First-principles data

Formula  Space group  Case  Method  Computed band-gap energy [eV]  experimental value
HfPdTe4  P2/m  -  rev-vdW-DF2  0.00  -
tetragonal magnesium metaniobate  P-42_1m  -  GGA-PBE  2.53  MgNb2O6 (Pbcn): optical gap = 4.2 eV (single crystal, 15 K, optical absorption edge)
orthorhombic ordered Sn0.125Ge0.125Si0.75  Amm2  -  LAK  0.59  -
trigonal SnSi5C4Ge2  P3m1  (10-10) plane strained biaxially by -1.5%  GFN1-xTB (tight binding)  0.00  -
rhombohedral TiNbSe4  R-3m  -  LDA  0.00  -
trigonal ordered AlSe0.5S0.5  P3m1  (0001) in-plane biaxial strain of +4.5%, no out-of-plane cell relaxation  HSE06@PBE  1.86  -
orthorhombic SiC3  Imm2  uniaxial [100] strain of +3%  HSE06@PBE  1.73  -
YLuSi2O7  C2  +0.8% biaxial strain in the (001) plane  HSE06@PBE  6.44  -
trigonal GeBi2Sb2Se7  P3m1  -  vdW-DF-cx  0.19  -
germanium monoselenide  -  two-dimensional structure  WC  0.88  -
monoclinic InGa4AlP6  Cm  (100) plane strained biaxially by +1.5%  GGA-PBEsol  1.20  -
tetragonal Ti4O5  I4/m  under an applied pressure of 3 GPa  rSCAN  0.00  -